First-principles data

When a sheet of Mo2SeS2Te is calculated with PBE0@PBE, the calculated bandgap is 2.62 eV. When rutile-type MgH2(100) (11.2 Å slab) is calculated with DFT (PBEsol), the CBM depth below vacuum is 2.91 eV. We ran DFT (PBE) on the (110) surface of CsCl-type CsH (space group Pm-3m) (8.2 Å film) and found that its vertical distance between the film's topmost and bottommost nuclei is 5.421 Å and its shortest interatomic distance d_min is 3.225 Å. We ran PET-MAD-S 1.6 (machine-learned potential) on In4GaP2As3 (space group Imm2) (remark: without LO-TO splitting) and found that its maximum zone-center phonon frequency (no LO-TO splitting) is 319 cm-1. We ran HSE06@PBE on β-Ga2Se3(010) (space group Cc, monoclinic) (6.0 Å slab) and found that its CBM depth below vacuum is 3.87 eV. We ran DFT (PBE) on a neutral vacancy on the N sublattice (V_N) (site 1 of 2) in Ta6CN2 (space group P312, trigonal) (calculated in a cell of 27 atoms) and found that its near-Fermi-level density of states (DOS, window half-width ≈ 0.4 eV) is 0.443 states/eV per atom. When a sheet of HfSnS2Se2 (space group Pm, monoclinic) (1 ML) is calculated with PET-OMAD-S+D3(BJ) (machine-learned potential), the cleavage energy Ecl is 0.56 J/m². When the (110) surface of FeCoPtNi (space group Pmm2) (4.2 Å film) is calculated with EAM (force field), the surface formation energy is 2.25 J/m². We ran PBE0@PBE on Cd2P3I (space group C2/c, monoclinic) and found that its calculated bandgap is 2.44 eV. In experiments on it, the band gap is 1.74 eV (powder). When zinc-blende SiGe is calculated with DFT-LDA, the VRH shear modulus G is 57.23 GPa, the Young's modulus E in the Hill approximation is 140.0 GPa, the elastic stiffness c11 is 141.2 GPa, the elastic stiffness c12 is 55.96 GPa, the elastic stiffness c44 is 69.75 GPa and the VRH Poisson's ratio is 0.223. When the (11-20) surface of NiAgAl2 (space group R3m) (8.6 Å film) is calculated with DFT (PBE), the average nearest-neighbor distance ⟨dNN⟩ is 2.532 Å, the vertical distance between the film's topmost and bottommost nuclei is 7.212 Å and the shortest interatomic distance d_min is 2.299 Å. When the (11-20) surface of WMoB4 (space group R3m) (6.0 Å film) is calculated with DFT (PBE), the near-Fermi-level density of states (DOS, window half-width ≈ 0.2 eV) is 0.419 states/eV per atom. We ran optB88-vdW on MoGeSi(100) (space group I4mm, tetragonal) (6.6 Å slab) and found that its vacuum work function is 4.77 eV. We ran r2SCAN meta-GGA on Be2SeS (space group P-4m2, tetragonal) and found that its average volume per atom is 15.8 Å3/atom. We ran vdW-DF-C09 on Fe2CoNi(110) (space group P4/mmm, tetragonal) (3.4 Å slab) and found that its vacuum work function is 4.52 eV. When ScTaFeCo(110) (space group P4mm, tetragonal) (8.7 Å slab) is calculated with r2SCAN meta-GGA, the magnetic moment per atom is 0.33 μB per atom. We ran PBEsol+D3(BJ) on As at the Se position (As_Se) in Ga2TeSe (space group P63mc, hexagonal) (1-in-8 replacement) and found that its calculated widest DOS gap near the Fermi level EF is 0.266 eV and its calculated gap between the highest occupied and lowest unoccupied levels is 0.000 eV. In experiments on GaTe0.5Se0.5 (alloy, monoclinic, C2/m), the band gap is 1.8 eV (nanostructure, photoluminescence). We ran SevenNet-0 (machine-learned potential) on B2 FeRh (space group Pm-3m, cubic) and found that its average volume per atom is 13.7 Å3/atom. Experimentally, it has a volume of 13.41 Å³/atom (diffraction). We ran MACE-MPA-0 (machine-learned potential) on TaNb2C3(010) (space group Immm, orthorhombic) (6.7 Å slab) and found that its surface formation energy is 1.76 J/m². We ran r2SCAN meta-GGA on a neutral H interstitial in alpha-Ti (space group P63/mmc) (36-atom cell) and found that its near-Fermi-level density of states (DOS, window half-width ≈ 0.4 eV) is 1.062 states/eV per atom. We ran DFT (PBE) on Ti4Ni4SiGe3 (space group Pm, monoclinic) and found that its near-Fermi-level density of states (DOS, window half-width ≈ 0.4 eV) is 0.579 states/eV per atom and its mixing energy relative to TiNiGe and TiNiSi in the Pnma structure is -0.272 meV atom⁻¹. When PbZrSn2O8 (space group Cmm2, orthorhombic) is calculated with TPSS (remark: doubtful: it includes the strain energy of another functional's geometry), the ΔHf is -1.97 eV per atom. When SnSi5Ge5C (space group Pm) is calculated with DFT (PBEsol), the average distance from Ge to its 4 nearest neighbors is 2.416 Å and the average distance from C to its 4 nearest neighbors is 2.126 Å. We ran PET-OMat-S (machine-learned potential) on a neutral Sn-on-Ge antisite (next to 3 Ge and 1 Sn) in SnGe3 (space group R3m) (28-atom cell, Sn-rich) and found that its formation enthalpy is 0.01 eV. We ran EAM (force field) on alpha-Ta(001) (6.6 Å slab) and found that its surface formation energy is 2.26 J/m². Experimentally, Ta (bcc, Im-3m) has a mean surface energy of 2.8 J/m². We ran DFT (PBEsol) on a (100) film of CaCO (~9 Å thick, outermost C replaced by Si) and found that its vacuum work function is 4.12 eV. We ran revPBE on a neutral C vacancy in 2H-SiC (space group P63mc) (36-atom cell, C-rich) (remark: doubtful: it includes the strain energy of another functional's geometry) and found that its formation enthalpy is 4.62 eV. We ran DFT-LDA on a neutral Te vacancy (next to 3 Bi and 3 Ge) in GeBi2Te4 (space group R3m) (28-atom cell, from the pure elements) (remark: doubtful: it includes the strain energy of another functional's geometry) and found that its formation enthalpy is 1.90 eV. We ran DFT (PBE) on the (010) surface of CoNiSi2 (space group Pmn21) (10.4 Å film) and found that its surface formation energy is 2.55 J/m². When TiWGe (space group P-62m) is calculated with PET-OMat-S (machine-learned potential), the ΔHf is -0.28 eV per atom. We ran r2SCAN+D3(BJ) on In4TeSeS2 (space group Pm, monoclinic) and found that its CBM effective mass is 0.14 m_0. When NiTi2(111) (space group Fm-3m, cubic) (10.1 Å slab) is calculated with MACE-MPA-0 (machine-learned potential), the surface formation energy is 1.40 J/m².